[DFT-r2SCAN] Ag8Ca3O48PbV16(001) (space group P422, #89): surface energy = 0.65 J/m2
[DFT-r2SCAN] MgPt3 (space group R-3m): net moment = 0.00 μB/atom
[DFT-r2SCAN] CaSb2Th (space group R-3m, #166): theoretical least direct gap = 0.94 eV
[DFT-r2SCAN] GaHfPt (space group F-43m, #216), V(Ga)^{0} defect, Ga-rich growth conditions: defect formation energy = 2.12 eV
[DFT-r2SCAN] O8Pb2Ti3 (space group Pbam, #55): volume = 18.2 Å³/atom
[r2SCAN+rVV10] 1T-chromium ditelluride (space group P-3m1, #164) (remark: the magnetic order is undecided): net moment = 0.85 μB/atom; vs experiment: saturation moment per atom = 0.5667 μB
[DFT-r2SCAN] TaVC (space group P3m1), interstitial H: binding energy of one added H atom = 0.40 eV, volume that one added H atom takes up = 2.0 Å³, change of the cell's net moment with one H atom added = 0.00 μB
[DFT-r2SCAN] Ru3Zn (space group C2/m): volume = 13.6 Å³/atom
[DFT-r2SCAN] Ga2Ge2O7 (space group P2_1/c, #14): bulk modulus = 118 GPa
[DFT-r2SCAN] ordered Hf0.5Ti0.5O2 (space group C2/c, #15): shear modulus = 97 GPa, Young's modulus = 256 GPa
[DFT-HSE06] ordered Sn0.125Ge0.75Si0.125 (space group I-42m, #121): theoretical band gap = 0.55 eV
[r2SCAN+U] MnAs2O4 (space group P42/mbc): net moment = 0.00 μB/atom
[r2SCAN+D4] Bi2N2Sc3 (space group R-3m, #166): shear modulus = 37 GPa, Young's modulus = 93 GPa
[DFT-r2SCAN] Ba5SrMg2Si4O16 (space group P2), (001) surface: surface energy = 0.89 J/m2
[r2SCAN+rVV10] Al4Se3Zn (space group Pmn2_1, #31): bulk modulus = 49 GPa
[a learned potential, on slabs that it relaxed and DFT didn't] S6Ta3Ti (space group P6_322, #182): mean surface energy of the equilibrium shape, from slabs that a learned potential relaxed and DFT didn't = 1.59 J/m², share of the equilibrium shape on its main form of face, from slabs that a learned potential relaxed and DFT didn't = 29 %, flatness of the equilibrium shape, from slabs that a learned potential relaxed and DFT didn't = 1.33, elongation of the equilibrium shape, from slabs that a learned potential relaxed and DFT didn't = 1, sphericity of the equilibrium shape, from slabs that a learned potential relaxed and DFT didn't = 0.95
[r2SCAN+rVV10] O8Sn6Ti(100) (space group I-4, #82): ionization energy = 5.52 eV
[DFT-r2SCAN] Ca2KO10Ta3 (space group P2_1/m, #11): surface energy of the lowest termination of the easiest face = 0.31 J/m²
[DFT-r2SCAN] A15 SiTa3: shear modulus = 85 GPa, Young's modulus = 225 GPa
[DFT-r2SCAN] Mo2O4Rb (space group C2/c, #15): volume = 14.2 Å³/atom
[DFT-r2SCAN] NiAl3Si2O10 (space group Pnn2): theoretical band gap = 1.23 eV
[r2SCAN+U] MnO6RhSm2 (space group P2_1/c, #14): volume = 11.8 Å³/atom
[DFT-r2SCAN] Mg12Sc3Si (space group P2_1/m, #11), H(i) defect: binding energy of one added H atom = 1.14 eV, volume that one added H atom takes up = 1.7 Å³, change of the cell's net moment with one H atom added = 0.00 μB
[DFT-r2SCAN] Ge47SiTi47V (space group Pm, #6): volume = 15.9 Å³/atom
[DFT-r2SCAN] full-Heusler Co2CrGe: theoretical band gap = 0.00 eV
[DFT-r2SCAN] BeFeSi (space group I4mm, #107): volume = 9.5 Å³/atom
[DFT-r2SCAN] F2TeZr (space group P4/nmm, #129): bulk modulus = 98 GPa
[DFT-r2SCAN] W2Si (space group Fddd): energy of formation = -0.15 eV/atom
[DFT-HSE06] IP2STi3 (space group P3m1, #156): theoretical band gap = 0.00 eV
[r2SCAN+rVV10] AgBiS2 (space group C2/c): shear modulus = 17 GPa, Young's modulus = 43 GPa
[Boltzmann equation in PET-MAD, on a structure that the potential relaxed and DFT didn't] AuS2Tl (space group P42_12, #90), temperature: 300: share of the lattice thermal conductivity that is tunnelling between modes at 300 K by the Boltzmann equation in a learned potential = 3.20 %, share of the heat-carrying phonons' scattering that is by four-phonon collisions at 300 K by the Boltzmann equation in a learned potential = 27.5 %, free path beyond which half of the heat is carried at 300 K by the Boltzmann equation in a learned potential = 10.0 nm, lattice thermal conductivity along a at 300 K by the Boltzmann equation in a learned potential = 0.35 W/(m K), lattice thermal conductivity along b at 300 K by the Boltzmann equation in a learned potential = 0.35 W/(m K), lattice thermal conductivity along c at 300 K by the Boltzmann equation in a learned potential = 6.09 W/(m K)
[DFT-r2SCAN] Ge53Te(111) (space group F-43m, #216): surface energy = 0.94 J/m2